Calculated properties

At the DFT-r2SCAN level, TaNbN2 (#6) (+1% uniaxial strain along [100]) shows a cell length a of 5.273 Å, a b lattice parameter of 2.908 Å, a cell parameter along the c axis of 9.010 Å, a density ρ of 10.88 g/cm^3, an average nearest-neighbor distance of 2.081 Å and a shortest Nb–X distance (X in the first shell) of 2.172 Å.
At the PBE+D3(BJ) level, MoSeTe (#156) (+1.5% biaxial strain in the (0001) plane) shows a cell length a of 3.436 Å, a cell parameter along the c axis of 26.26 Å, a density ρ of 7.485 g/cm^3, an average nearest-neighbor distance of 2.621 Å, a shortest Mo–X distance (X in the first shell) of 2.552 Å and a maximum distance from Mo to its first-shell neighbors of 2.715 Å.
According to DFT-PBE, SrMn9P5 (#194) has a cell length a of 6.813 Å and a cell parameter along the c axis of 10.00 Å.
According to DFT-PBE, La2FeAlO6 (#123) has a cell length a of 3.818 Å, a cell parameter along the c axis of 7.712 Å, a density ρ of 6.745 g/cm^3 and an average nearest-neighbor distance of 2.063 Å.
According to rev-vdW-DF2, AlSb2BiTe5 (#156) has a cell length a of 4.335 Å, a cell parameter along the c axis of 17.35 Å, a density ρ of 6.571 g/cm^3 and an average nearest-neighbor distance of 3.041 Å.
At the DFT-PBEsol level, layered perovskite Li2La2Ti3O10 (+1% biaxial strain in the (110) plane) shows a cell length a of 3.843 Å, a cell parameter along the c axis of 26.51 Å, a density ρ of 5.049 g/cm^3, an average nearest-neighbor distance of 1.982 Å, a shortest Ti–X distance (X in the first shell) of 1.778 Å and a maximum distance from Ti to its first-shell neighbors of 1.964 Å. Experiment gives unstrained Li2La2Ti3O10 (I4/mmm) a = 3.83, c = 26.56 Å (powder X-ray diffraction).
At the DFT-r2SCAN level, TaWCo4 (#187) shows a cell length a of 4.673 Å, a cell parameter along the c axis of 7.637 Å, a density ρ of 13.81 g/cm^3 and an average nearest-neighbor distance of 2.455 Å.
According to DFT-PBEsol, GdCoAgB2 (I-4m2) (at 16 GPa) has a cell length a of 3.598 Å, a cell parameter along the c axis of 8.918 Å, a density ρ of 9.946 g/cm^3, an average nearest-neighbor distance of 2.133 Å, a shortest Ag–X distance (X in the first shell) of 2.257 Å and a maximum distance from Ag to its first-shell neighbors of 2.257 Å.
According to DFT-PBE, γ′-Fe4C (#221) (spins ferromagnetic) has a cell length a of 3.781 Å, a density ρ of 7.232 g/cm^3 and an average nearest-neighbor distance of 2.047 Å.
At the DFT-PBE level, PdCo5 (#187) shows a cell length a of 2.574 Å, a cell parameter along the c axis of 12.34 Å, a density ρ of 9.401 g/cm^3 and an average nearest-neighbor distance of 2.480 Å.
According to DFT-PBEsol, Ge7Si5 (#8) (-3.6% biaxial strain in the (001) plane) has a cell length a of 12.61 Å, a b lattice parameter of 3.809 Å, a cell parameter along the c axis of 11.35 Å, a density ρ of 4.348 g/cm^3, an average nearest-neighbor distance of 2.349 Å and a shortest Ge–X distance (X in the first shell) of 2.351 Å.
At the DFT-r2SCAN level, HfPbGeSiO8 (#2) shows a cell length a of 4.645 Å, a b lattice parameter of 5.514 Å, a cell parameter along the c axis of 5.516 Å, a density ρ of 7.864 g/cm^3 and an average nearest-neighbor distance of 1.868 Å.